Simulation summary

Crystal & Symmetry & Case & Functional & Remark & Highest zone-center phonon [cm-1] & measured \\
\hline
tetragonal Co1 In1 Pt2 & P4/mmm & on the lattice of Pt2AuIn & PET-OMat-S (machine-learned potential) & without LO-TO splitting & 150 & - \\
rhombohedral B2 O6 Si1 Sr1 & R$\bar{3}$ & on the lattice of CaB2SiO6 & MACE-MPA-0 (machine-learned potential) & without LO-TO splitting & 1270 & - \\
orthorhombic Hg3 S2 Se2 Zn1 & Cmm2 & - & PET-OMAD-S (machine-learned potential) & without LO-TO splitting & 275 & - \\
orthorhombic Hg2 Se1 Te2 Zn1 & Imm2 & -1.2% uniaxial strain along [100] & PBEsol & without LO-TO splitting & 181 & - \\
hexagonal Au1 Ba1 & P6$_3$/mmc & - & PBEsol & without LO-TO splitting & 145 & - \\
monoclinic Be2 Mg1 S2 Se1 & Cc & +2.4% uniaxial strain along [001] & HSE06 & without LO-TO splitting & 558 & - \\
trigonal As1 In1 Li1 & P$\bar{3}$m1 & - & PBEsol & without LO-TO splitting & 331 & - \\
tetragonal Ge1 S2 & I$\bar{4}$2d & +3% biaxial strain in the (001) plane & HSE06 & without LO-TO splitting & 410 & - \\
MgZn2Se3 & P3m1 & - & PBEsol & without LO-TO splitting & 310 & - \\
orthorhombic Ba3 Br1 Cl5 & Amm2 & - & PBEsol & without LO-TO splitting & 209 & - \\
LaOH & R-3m & - & r²SCAN & without LO-TO splitting & 923 & - \\
tetragonal Al1 Ni2 Pd1 & P4/mmm & -0.5% uniaxial strain along [001] & EAM (force field) & without LO-TO splitting & 301 & - \\
tetragonal Co1 Ir10 Ni1 & I4/mmm & - & r²SCAN & without LO-TO splitting & 255 & - \\
TiNb2Co & Imm2 & - & MACE-MPA-0 (machine-learned potential) & without LO-TO splitting & 232 & - \\
orthorhombic Mo5 Ti3 & Fmmm & - & PBEsol & without LO-TO splitting & 307 & - \\
hexagonal Ge1 Si1 & P$\bar{6}$m2 & +2.4% shear strain between [0001] and [11-20] & r²SCAN & without LO-TO splitting & 467 & Si0.5Ge0.5 (diamond-type random alloy, Fd-3m): highest zone-centre phonon 490 cm⁻¹ (film, 300 K, Raman scattering) \\
trigonal C6 Si5 Ti1 & P3m1 & - & r²SCAN & without LO-TO splitting & 917 & - \\
cubic C4 Cr1 Nb3 & Pm$\bar{3}$m & +1% biaxial strain in the (001) plane & PBEsol & without LO-TO splitting & 636 & - \\
tetragonal Br5 Cs2 Mo1 O1 & I4mm & -1.5% biaxial strain in the (001) plane & r²SCAN & without LO-TO splitting & 976 & - \\
tetragonal Co1 Pd1 & P4/mmm & - & r²SCAN & without LO-TO splitting & 225 & - \\
tetragonal Au4 Ca1 Zn3 & P4/mmm & - & HSE06 & without LO-TO splitting & 234 & - \\
orthorhombic Hf3 In1 Ti2 & Cmmm & - & HSE06 & without LO-TO splitting & 255 & - \\
tetragonal Ag1 Mg1 Zn2 & I4/mmm & - & r²SCAN & without LO-TO splitting & 252 & - \\
monoclinic Al1 Cu2 & C2/m & on the lattice of Ag2Al & PET-MAD-S 1.6 (machine-learned potential) & without LO-TO splitting & 227 & - \\